Q: What does PBEsol give for a (001)-oriented surface of NiO6V2 in C2/c (5.3 Å film)?
A: The CBM depth below vacuum is 6.93 eV.

Q: What does MS1 give for a (001)-oriented slab of SiWZr (about 8 Å thick (on the ordered crystal's own axes), with Ti for the outermost Zr)?
A: The D(E) averaged from about 0.2 eV below to about 0.2 eV above EF is 0.642 states/eV per atom.

Q: What does HSE06 give for Cl_O (site 4 of 5) in H4Na2NiO10Se2 in P-1 (1 in 20)?
A: The calculated widest gap in the density of states around EF is 2.202 eV, the calculated energy gap between occupied and unoccupied states is 1.859 eV, the total spin magnetic moment of the cell is 5 μ_B and the maximum atom-resolved spin moment is 1.782 μ_B.

Q: What does LDA give for the (100) surface of MgTi2Ga2 in P4/mbm (10.4 Å film)?
A: The D(E) averaged from about 0.2 eV below to about 0.2 eV above EF is 0.942 states/eV per atom.

Task: estimate the r²SCAN+SOC result for the (101) surface of Nb5Mo4Al in P4/mmm (9.5 Å film).
Answer: D(E) averaged from about 0.2 eV below to about 0.2 eV above EF 0.920 states/eV per atom

Task: estimate the PET-OMat-S (machine-learned potential) result for a neutral Sc vacancy in Sc3In in Pm-3m (32-atom cell, Sc-rich).
Answer: E_form 1.44 eV

Task: estimate the LDA result for Ga_Ge in Cl3GeK in P21/m (1 in 6) (remark: doubtful).
Answer: calculated widest gap in the density of states around EF 1.872 eV

Task: estimate the mBEEF result for Ta2Nb2C5 in Cm.
Answer: calculated electronic band gap 0.00 eV

Q: What does MACE-MPA-0 (machine-learned potential) give for Ga_Zn (next to 3 Se and 1 Te) in ordered ZnSe0.8Te0.2 in Cm (1 in 15)?
A: The substitution energy E_sub is 0.71 eV.

Task: estimate the r²SCAN+D3(BJ)-ATM result for W_Re in ReSTe in F-43m (1 in 16) (remark: doubtful).
Answer: substitution energy E_sub -0.62 eV

Q: What does M06-SX give for HgKRbTe in F-43m?
A: The calculated widest gap in the density of states around EF is 2.491 eV and the calculated energy gap between occupied and unoccupied states is 2.491 eV.

Task: estimate the HSE06 result for V_Cu^× (site 4 of 5) in Cu10ScZr in Pmmm (24-atom cell).
Answer: D(E) averaged from about 0.4 eV below to about 0.4 eV above EF 0.501 states/eV per atom

Task: estimate the r2SCAN result for Ti_In (next to 3 As and 1 P) in As5Ga2In4P in C2 (1 in 12).
Answer: total spin magnetic moment of the cell 1 μ_B and maximum atom-resolved spin moment 0.823 μ_B

Q: What does r2SCAN give for CSi2Ti6 in P-62m?
A: The average volume per atom is 14.1 Å^3/atom.

Task: estimate the r2SCAN result for O substituting for F (site 3 of 4) in NaVF4 in P21/c (1 in 32).
Answer: lattice constant a 7.831 angstrom, unit-cell edge length b 5.308 angstrom, lattice parameter c 7.475 angstrom, mean distance between the dopant and its 2 nearest neighbours 1.770 angstrom and change in cell volume per atom -0.427 %

Q: What does SCAN+rVV10 give for a (10-10)-oriented surface of PPd6Sb2 in P-62m (18.0 Å film)?
A: The electron work function is 4.75 eV.

Task: estimate the PBEsol result for SeZn in Pmmn.
Answer: average volume per atom 24.4 Å^3/atom
When SeZn (F-43m) is measured, the volume is 22.76 Å³/atom (diffraction).

Q: What does r2SCAN give for a (100)-oriented surface of NbTa6 in C2/m (5.1 Å film)?
A: The mean NN distance is 2.715 angstrom, the extent of the slab's atomic coordinates along the surface normal is 3.904 angstrom and the separation of the closest pair of atoms is 2.687 angstrom.

Q: What does r2SCAN give for a vanadium dopant on a Mn site in Co2FeGa2Ir2Mn in P-4m2 (1 in 4)?
A: The lattice constant a is 4.184 angstrom, the lattice parameter c is 5.883 angstrom, the mean distance between the dopant and its 8 nearest neighbours is 2.535 angstrom and the change in cell volume per atom is 0.377 %.

Task: estimate the HSE06 result for a (100)-oriented surface of Ag5Sn in Cmmm (8.4 Å film) (remark: doubtful: it includes the strain energy of another functional's geometry).
Answer: surface formation energy 0.79 J m-2

Task: estimate the PBEsol+DMFT result for a (100)-oriented surface of Al2Co2Ni3 in C2/m (3.7 Å film).
Answer: largest long-lived d-shell local moment in the paramagnetic state 1.133 μ_B, largest unscreened (instantaneous) d-shell local moment 1.643 μ_B and quasiparticle mass renormalization 3.423

Task: estimate the LDA result for Cd_Al (4-fold site) in AlInMgO4 in Cm (1 in 4).
Answer: total spin magnetic moment of the cell 0.927 μ_B and maximum atom-resolved spin moment 0.131 μ_B

Q: What does PBEsol give for a (100)-oriented surface of InZnZr2 in I4/mmm (8.7 Å film)?
A: The D(E) averaged from about 0.2 eV below to about 0.2 eV above EF is 0.910 states/eV per atom.

Task: estimate the HSE06 result for P_N in NO2SrTa in P4mm (1 in 6) (remark: doubtful: it includes the strain energy of another functional's geometry).
Answer: substitution energy E_sub 2.08 eV